Compound, Space group, System, Theory, Remark, Result, expt.
Cd₅Se₂Te₄Zn, "P3m1, No. 156", -, HSE06, -, theoretical largest gap near EF 1.149 eV; theoretical energy gap between occupied and unoccupied states 1.149 eV, -
Ba₂CrNbO₆, "Fm3̄m, No. 225", "Sc at the Cr position (Sc_Cr), 1 out of 4", HSE06, not the ground state, theoretical largest gap near EF 3.578 eV; theoretical energy gap between occupied and unoccupied states 3.578 eV; total spin moment per cell 9 μ_B; highest spin moment of any atom 2.613 μ_B, -
Na₄NiO₆Te, "P1̄, No. 2", -, r2SCAN, -, theoretical largest gap near EF 2.383 eV; theoretical energy gap between occupied and unoccupied states 2.383 eV, -
BaO₉Pb₂Ti₃, "Pm, No. 6", "neutral O monovacancy (V_O) (site 4 of 9), 30-atom supercell", HSE06, -, theoretical largest gap near EF 2.444 eV; theoretical energy gap between occupied and unoccupied states 0.617 eV; total spin moment per cell 0.000 μ_B; highest spin moment of any atom 0.460 μ_B, -
stannite copper cadmium tin selenide, "I4̄2m, No. 121", "Be at the Cu position (Be_Cu), 1 out of 10", HSE06, -, theoretical largest gap near EF 0.635 eV; theoretical energy gap between occupied and unoccupied states 0.000 eV, "undoped Cu2CdSnSe4 (tetragonal, I-42m): band gap 0.96 eV"
Al₄Ga₂InP₇, "Imm2, No. 44", "neutral P monovacancy (V_P) (site 3 of 7), 28-atom supercell", PBEsol, -, theoretical largest gap near EF 0.712 eV; theoretical energy gap between occupied and unoccupied states 0.000 eV, -
AlLi₅S₄, "P2₁/m, No. 11", -, HSE06, -, theoretical largest gap near EF 4.690 eV; theoretical energy gap between occupied and unoccupied states 4.690 eV, -
CuH₂K, "C2/m, No. 12", "Ag at the Cu position (Ag_Cu), 1 out of 8", BEEF-vdW, -, theoretical largest gap near EF 1.437 eV; theoretical energy gap between occupied and unoccupied states 1.437 eV, -
Ba4PI5, P-1, "Te substituting for I (site 3 of 3), 1 in 15", revPBE0, doubtful, theoretical largest gap near EF 1.887 eV, -
Cl₆IrK₂Na, "I4/m, No. 87", "I at the Cl position (I_Cl) (2-fold site), 1 out of 18", HSE06, -, theoretical largest gap near EF 3.136 eV; theoretical energy gap between occupied and unoccupied states 3.136 eV, -
M-yttrium orthoniobate, -, "Pb at the Y position (Pb_Y), 1 out of 4", PBEsol, -, theoretical largest gap near EF 2.131 eV; theoretical energy gap between occupied and unoccupied states 0.000 eV, "undoped YNbO4 (monoclinic fergusonite, C2/c): band gap 4.55 eV (powder, UV-vis diffuse reflectance)"
stannite AZTS, -, "As at the Sn position (As_Sn), 1 out of 4", HSE06, -, theoretical largest gap near EF 0.362 eV; theoretical energy gap between occupied and unoccupied states 0.000 eV, -